Simulation summary

[PBEsol] MnFe₂Co in P3m1: magnetization M = 0.3 μ_B/atom
[SCAN] calcite-type VBO₃ in R3̄c, -1% biaxial strain parallel to (0001): magnetization M = 0.4 μ_B/atom; vs lab value: unstrained VBO3 (R-3c): net moment 0.362 μB/atom (from static magnetisation)